Computed values

A nanosheet of GaSe (at an in-plane biaxial strain of +2%) was studied in PW91, where its electron affinity equals 4.1 eV.
Within DFT (PBE), the beta-NiAl (110) surface (film thickness 6.1 Å) is found to have a surface energy of 1.6 J/m².
Within DFT (PBEsol), an Au-on-Pd substitution in PdCoSi4 (space group P4/mmm) (substituted fraction x = 1/4) is found to have a lattice constant a of 3.794 Å, a lattice constant c of 5.900 Å, a mean distance from the doped site to its 8 nearest neighbours of 2.542 Å and a change in volume per atom of 1.318 %.
Within HSE03, FeVO3 (space group R3c) is found to have a largest spin moment on one atom of 4.236 μB.
Within SevenNet-l3i5+D3(BJ) (machine-learned potential), a neutral Se-on-S antisite (next to 1 Cd and 3 Hg) in Cd4Hg2S3Se3 (space group P3m1) (pure-element reservoirs, 36-atom supercell) is found to have a formation energy of 0.1 eV.
A neutral P interstitial in MoP (space group Amm2) (under +2% of biaxial strain in the (10-10) plane, 32-atom cell, P-rich) was studied in MACE-MPA-0 (machine-learned potential), where its formation energy equals 3.0 eV.
A neutral Sn-on-Ge antisite (next to 4 Si) in SnSi2CGe2 (space group P3m1) (pure-element reservoirs, 24-atom supercell) was studied in DFT (PBEsol), where its formation energy equals 0.9 eV.
Within DFT (PBEsol), a neutral Si-on-Nb antisite in C11b NbSi2 (simulation box of 27 atoms) is found to have a density of states within about 0.4 eV of the Fermi level of 0.359 states/eV per atom.
Within MACE-MPA-0 (machine-learned potential), NaSbO2 (space group C2/c) is found to have a shear modulus (Hill average) of 18.81 GPa, a Young's modulus (Hill average) of 48.21 GPa, a Poisson's ratio (Hill average) of 0.282, a longitudinal speed of sound in a polycrystal of 3.682 km/s, a transverse speed of sound in a polycrystal of 2.030 km/s and an elastic Debye temperature of 266.9 K.
A nanosheet of InGaSSe (space group P3m1) (4 ML) was studied in DFT-LDA (remark: doubtful), where its ionization potential equals 6.1 eV.
the Al (111) surface (film thickness 16.2 Å) was studied in DFT (PBE), where its work function equals 3.8 eV. Experimentally, the (111) surface of Al (Fm-3m) has a work function of 4.3 eV (single crystal, (111) face).
Within DFT-LDA, the B2 CoAl (110) surface (space group Pm-3m) (film thickness 8.0 Å) is found to have a surface energy of 2.6 J/m².
Within HSEsol, a neutral Si vacancy in Si (space group P-3m1) (36-atom cell) is found to have a net spin moment of the cell of 2 μB and a largest spin moment on one atom of 0.197 μB.
rock-salt NaCl (space group Fm-3m) was studied in LAK, where its volume equals 22 Å³ per atom. As measured, it has a volume of 22.42 Å³/atom (295 K, diffraction).
An Al-on-Si substitution in WGeSi (space group I4mm) (substituted fraction x = 1/9) was studied in DFT (PBEsol), where its density of states within about 0.4 eV of the Fermi level equals 0.214 states/eV per atom.
stishovite (SiO2) was studied in PBE0@PBE, where its calculated band gap equals 8.4 eV. In experiments on it, the optical gap is 8.75 eV (single crystal, 290 K, optical absorption threshold).
Within DFT (PBEsol), a Zn-on-Al substitution (site 2 of 3) in InAl3O6 (space group R3) (substituted fraction x = 1/12) is found to have a lattice constant a of 4.979 Å, a lattice constant c of 13.44 Å, a mean distance from the doped site to its 6 nearest neighbours of 2.084 Å and a change in volume per atom of 1.577 %.
Sn substituting for Mn in beta-MnO2 (space group P42/mnm) (1 in 8) was studied in DFT (PBEsol), where its lattice constant a equals 4.422 Å, its lattice constant c equals 2.890 Å, its mean distance from the doped site to its 6 nearest neighbours equals 2.015 Å and its change in volume per atom equals 4.597 %.
Within WC, the (11-20) surface of Ca2NH (space group P-3m1) (10.4 Å film) (remark: doubtful: it includes the strain energy of another functional's geometry) is found to have a surface energy of 1.0 J/m².
NbW2CN2 (space group Cm) was studied in optB88-vdW, where its density of states within about 0.4 eV of the Fermi level equals 0.275 states/eV per atom.
InAlPSb (space group Pm) was studied in DFT (PBE), where its shear modulus (Hill average) equals 28.50 GPa, its Young's modulus (Hill average) equals 72.57 GPa, its highest zone-centre vibration of the computed cell equals 358.4 cm⁻¹, its Poisson's ratio (Hill average) equals 0.273, its Vickers hardness (empirical estimate) equals 4.304 GPa and its longitudinal speed of sound in a polycrystal equals 4.574 km/s.
Ga2In2As3Sb (space group Pmm2) was studied in PET-OMAD-S (machine-learned potential), where its volume equals 27 Å³ per atom.
A neutral vacant La site (site 3 of 3) in La3YO6 (space group Pm) (pure-element reservoirs, 30-atom supercell) was studied in DFT (PBE), where its formation energy equals 12.1 eV.
Co2PdNi (space group Pmmm) was studied in DFT (PBE), where its density of states within about 0.2 eV of the Fermi level equals 1.147 states/eV per atom, its mean Fermi velocity equals 2.697 10⁵ m/s, its spin polarisation near the Fermi level equals -76.65 % and its largest spin moment on one atom equals 1.768 μB.
Within BLYP, a Cu-on-Pd substitution in Lu2Pd2In (space group P4/mbm) (25% Cu-doped) is found to have a density of states within about 0.4 eV of the Fermi level of 0.588 states/eV per atom.
CdMnSeTe (space group R3m) was studied in PET-OMat-S (machine-learned potential) (remark: not the ground state), where its lowest optical phonon at the zone centre (negative if imaginary) equals 32.86 cm⁻¹.
NaLi2AgCl4 (space group R3m) was studied in DFT (PBE), where its volume equals 20 Å³ per atom.
A neutral H interstitial in WIr3O8 (space group Cmmm) (24-atom cell) was studied in r2SCAN+rVV10, where its density of states within about 0.4 eV of the Fermi level equals 0.377 states/eV per atom.
Within DFT (PBE), the (110) surface of eta-AuSn4 (space group Ccce) (5.8 Å film) is found to have a work function of 4.2 eV.
the CoAg (11-20) surface (space group P-6m2) (film thickness 5.3 Å) was studied in DFT (PBEsol), where its surface energy equals 1.4 J/m².
Within AM05, a neutral V vacancy in rutile VO2 (space group P42/mnm) (24-atom cell, O-rich) (remark: doubtful: it includes the strain energy of another functional's geometry) is found to have a formation energy of -2.8 eV.
Within DFT (PBEsol), a Sn-on-In substitution in Sc2InN3 (space group P-3m1) (substituted fraction x = 1/8) is found to have a substitution energy of 0.2 eV.